Computed values

NiPt15Se16 in Fmmm by r2SCAN -> volume 21.4 Å³/atom
MgCd2Te3 in Cc by HSE06 -> volume 34.8 Å³/atom
Co3Al3Si4 in Im-3m by r2SCAN -> volume 13.0 Å³/atom
HgCdTe2 in P-4m2 by r²SCAN+rVV10 -> volume 34.7 Å³/atom
NiMo17N36 in R3m by r²SCANh -> volume 9.3 Å³/atom
CrP4 in C2/c by PBEsol -> volume 14.5 Å³/atom
Sr2OSe in P4/nmm by r²SCAN+rVV10 -> volume 24.4 Å³/atom
ZrAsSe in C2/m by r²SCAN+rVV10 -> volume 20.3 Å³/atom
cobalt thiocyanate in C2/m by r²SCAN+rVV10 -> volume 15.0 Å³/atom; vs measured: volume 16.55 Å³/atom (2 K, diffraction)
PdSn3O8 in R-3m by r²SCAN+U+rVV10 -> volume 12.2 Å³/atom
ZrTiTe4 in P2/m by r²SCAN+D4 -> volume 29.6 Å³/atom
Pr2Pt3Ga5 in Ibam by r2SCAN -> volume 19.1 Å³/atom